Calculated properties

Q: What does PET-OMat-S (machine-learned potential) give for chalcopyrite BeSiN2?
A: The energy relative to the P-6m2 structure is -1112 meV/atom.

Task: estimate the DFT (PBE) result for SnCd2GeO6 in R3 (under biaxial strain of -0.5% in the (0001) plane).
Answer: strain normal to the (0001) plane 0.498 %

Task: estimate the DFT (PBEsol) result for ZrPtSi in Pnma.
Answer: lattice constant a 6.583 Å, lattice constant b 3.886 Å, lattice constant c 7.535 Å, density 10.84 g/cm³, mean distance to the nearest neighbour 2.562 Å and shortest distance from Pt to its first shell of neighbours 2.469 Å
As measured, it has a = 6.597, b = 3.902, c = 7.539 Å (quoted from experiment, on the paper's own axes).

Q: What does PET-MAD-S 1.6 (machine-learned potential) give for ordered Zr0.5Ti0.5Si2 in F222 (under uniaxial strain of +3% in the [001] direction)?
A: The volume is 16 Å³ per atom.

Task: estimate the DFT (PBE) result for Nb2TaHf3C6 in P-3m1 (under biaxial strain of +1.2% in the (11-20) plane).
Answer: volume 12 Å³ per atom

Q: What does rev-vdW-DF2 give for Sn4S3Se4Te in P3m1 (+3% [0001] uniaxial strain, lateral dimensions fixed)?
A: The density of states within about 0.4 eV of the Fermi level is 0.191 states/eV per atom, the energy relative to the unstrained cell is 1.709 meV/atom and the uniaxial stress, positive in tension is 0.705 GPa.

Task: estimate the revPBE+D3 result for alpha-PbO2-type ZnF2.
Answer: volume 12 Å³ per atom
As measured, ZnF2 (P42/mnm) has a volume of 11.55 Å³/atom (diffraction).

Task: estimate the PET-OMat-S (machine-learned potential) result for TaMo3S8 in P-6m2 (remark: doubtful: it includes the strain energy of another functional's geometry).
Answer: energy of formation -0.9 eV per atom